formula & symmetry & case & expt. & method & remark & volume [Å³ per atom] \\
\hline
hexagonal Ba$_2$H$_3$NO$_6$ & No. 189 & - & volume = 13.09 Å³/atom (150 K, diffraction) & r2SCAN & - & 13 \\
Ba2CoReO6 & Fm-3m & - & - & SevenNet-0 (machine-learned potential) & - & 14 \\
monoclinic HfWTi$_2$Si$_4$ & No. 6 & (010) biaxial strain, ε = +3% & - & SevenNet-l3i5 (machine-learned potential) & - & 16 \\
Te-I & - & (0001) biaxial strain, ε = +2.4% & unstrained Te (P3121): volume = 33.99 Å³/atom (diffraction) & LDA & - & 32 \\
cubic SrHfO$_3$ & - & - & - & SevenNet-l3i5+D3(BJ) (machine-learned potential) & - & 14 \\
monoclinic ordered AlP$_{0.25}$As$_{0.75}$ & No. 8 & (001) biaxial strain, ε = -2.25% & - & GFN1-xTB (tight binding) & - & 21 \\
pyrophanite (MnTiO$_3$) & No. 148 & - & volume = 10.89 Å³/atom (diffraction) & MACE-MPA-0 (machine-learned potential) & - & 11 \\
β-Ga$_2$O$_3$ & - & (001) biaxial strain, ε = +1% & unstrained Ga2O3 (C2/m): volume = 10.44 Å³/atom (273 K, diffraction) & GFN1-xTB (tight binding) & - & 11 \\
LiAgClBr & P4/mmm & - & - & PBE+D3 & - & 21 \\
rhombohedral Sc & No. 166 & (0001) biaxial strain, ε = +1% & unstrained Sc (P63/mmc): volume = 25.00 Å³/atom (diffraction) & PET-MAD-S 1.6 (machine-learned potential) & - & 26 \\
CdTe & - & (001) biaxial strain, ε = -1.5% & unstrained CdTe (F-43m): volume = 34.01 Å³/atom (diffraction) & PBEsol & - & 34 \\
trigonal Ag$_3$Cu$_4$Al$_3$ & No. 156 & (0001) biaxial strain, ε = +3% & - & r2SCAN & - & 15 \\
tetragonal ZrSiTe & No. 129 & - & volume = 21.58 Å³/atom (diffraction) & r2SCAN & doubtful: it relaxed to a cell whose proportions differ from the given one's by over 8% & 23 \\
Ga3AlP4 & P3m1 & - & - & PBEsol+D3 & - & 20 \\
monoclinic ordered TlGaS$_{0.25}$Se$_{1.75}$ & No. 6 & (001) biaxial strain, ε = +1% & - & vdW-DF-C09 & - & 28 \\
TiMoN2 & P3m1 & -4.5% biaxial strain in the (10-10) plane & - & PBEsol & - & 9 \\
SrCaSn2O6 & Fm-3m & at 7.5 GPa & - & PET-OMAD-S (machine-learned potential) & - & 13 \\
orthorhombic BaBiO$_2$Cl & No. 63 & (001) biaxial strain, ε = +1% & - & PET-OMat-S (machine-learned potential) & - & 24 \\
orthorhombic ordered Ba$_{0.5}$Sr$_{0.5}$ZrO$_3$ & No. 25 & - & - & r2SCAN & - & 15 \\
hexagonal Ni2In & P63/mmc & at 4 GPa & Ni2In (P63/mmc) at ambient pressure: volume = 12.97 Å³/atom (diffraction) & PBE & - & 14 \\
monoclinic Ca$_2$HfTeO$_6$ & No. 12 & - & - & PBE & - & 14 \\
GaAl3PAs3 & R3m & - & - & GFN1-xTB (tight binding) & - & 22 \\
rhombohedral BAlAsSb & No. 160 & - & - & rSCAN & - & 21 \\
tetragonal ordered Nb$_{0.5}$Ta$_{0.5}$C & No. 123 & - & - & PET-MAD-S 1.6 (machine-learned potential) & - & 11 \\